Experiment gives RhGa (Pm-3m) a volume of 13.55 Å³/atom (diffraction). We ran MACE-MPA-0 (machine-learned potential) on CsCl-type RhGa and found that its cell volume per atom is 14 A^3/atom.

When the (100) face of Pd3Se2 (palladium selenide) (space group No. 63) (3.6 Å film) is calculated with r2SCAN meta-GGA, the density of electronic states g(E) within roughly 0.2 eV on either side of the Fermi level is 0.397 states/eV per atom.

We ran HSE06 hybrid DFT on the (10-10) face of Sc3MnAl3Si2 (scandium manganese aluminum silicide) (space group No. 189) (22.8 Å film) (remark: not the ground state) and found that its theoretical band gap Eg is 0.0 eV.

Measurements on CoPd (phase not stated) find an ordered moment of 1.97 μB (for Co, neutron diffraction). We ran DFT-LDA on the Co-Pd compound CoPd (space group No. 187) and found that its density of electronic states g(E) within roughly 0.4 eV on either side of the Fermi level is 1.108 states/eV per atom, its spin polarization near the Fermi level is -60.01 % and its maximum local spin moment is 2.017 μB.